First-principles data

Crystal & Symmetry & expt. & Method & Volume per atom [Å3/atom] \\
\hline
Ca1 O2 P2 Sc2 Sr1 & Pm & - & MACE-MPA-0 (machine-learned potential) & 22.4 \\
Ge1 Ni1 & P2_13 & Ge1 Ni1 (Pnma): volume = 13.40 Å³/atom (diffraction) & HSE06 & 12.7 \\